Q: What does GGA-PBEsol give for monoclinic Ti3VO8 [#12] (+1.5% biaxial strain parallel to (100), zero out-of-plane strain)?
A: The mean distance to the closest neighbouring atom is 1.940 Å, the d_min(Ti–first shell) is 1.947 Å and the longest Ti–X distance (X = first-shell neighbor) is 2.007 Å.

Q: What does PBE+D4 give for w-boron nitride [#186] (-1.2% (0001) biaxial strain) (remark: without LO-TO splitting)?
A: The highest phonon wavenumber at q = 0 (without LO–TO splitting) is 1137 cm-1.
In experiments on unstrained BN (hexagonal, AA' stacking, P63/mmc), the highest zone-centre phonon is 1367 cm⁻¹ (infrared spectroscopy).

Q: What does r²SCAN give for tetragonal ordered Rb0.5K0.5PbI3 [#123]?
A: The theoretical energy gap is 1.57 eV.

Task: estimate the GGA-PBEsol result for ErTaO4 [I-4m2].
Answer: formation energy per atom -3.14 eV/atom

Q: What does PET-OMat-S (machine-learned potential) give for CoTi [Pm-3m]?
A: The bulk modulus is 146 GPa.
When it is measured, the bulk modulus is 154 GPa.

Q: What does optB88-vdW give for WSTe [R3m] (+1% biaxial strain in the (0001) plane)?
A: The lowest zone-center optical phonon frequency (negative if imaginary) is 147.3 cm-1.

Task: estimate the GGA-PBEsol result for monoclinic ordered Li2Mg0.5Cd0.5O2 [#12].
Answer: conduction-band effective mass 0.46 m_0

Task: estimate the RPBE result for Ag2KVF6 [Fm-3m].
Answer: DOS near E_F (about ±0.2 eV) 0.807 states/eV per atom, spin polarisation near the Fermi level 91.33 % and highest spin moment of any atom 1.496 μB

Q: What does r²SCAN give for L10 PtMn?
A: The DOS near E_F (about ±0.4 eV) is 0.357 states/eV per atom and the highest spin moment of any atom is 3.995 μB.
Experimentally, it has an ordered moment of 4.3 μB (for Mn, atomically ordered).

Task: estimate the GGA-PBE result for ZnSnO3 [R3c].
Answer: conduction-band effective mass 0.17 m_0

Task: estimate the r²SCAN result for hexagonal calcium dihydride.
Answer: energy relative to the Pnma phase 60.92 meV/atom

Task: estimate the GGA-PBE result for rutile germanium oxide.
Answer: theoretical energy gap 1.20 eV
Experimentally, GeO2 (P42/mnm) has a band gap of 4.68 eV (rutile, 10 K, optical absorption).

Task: estimate the SevenNet-0 (machine-learned potential) result for monoclinic KSbO2 [#15] (remark: doubtful: it relaxed to a cell whose proportions differ from the given one's by over 8%).
Answer: volume 20.3 Å³/atom

Task: estimate the PET-OMat-S (machine-learned potential) result for tetragonal ordered Hf0.5Zr0.5N [#99].
Answer: formation energy per atom -1.81 eV/atom

Task: estimate the GGA-PBEsol result for tetragonal NaMnAs [#129] (-2.4% (110) biaxial strain).
Answer: highest spin moment of any atom 3.258 μB, strain energy 7.183 meV/atom and mean in-plane normal stress in the tension-positive convention -2.584 GPa
In the lab, unstrained NaMnAs (P4/nmm) shows an ordered moment of 4.01 μB (powder, for Mn, 14 K, neutron diffraction).

Task: estimate the HSE result for trigonal NaLi2H3 [#164] (+2% uniaxial strain parallel to [11-20]).
Answer: theoretical direct gap E_g,dir 4.837 eV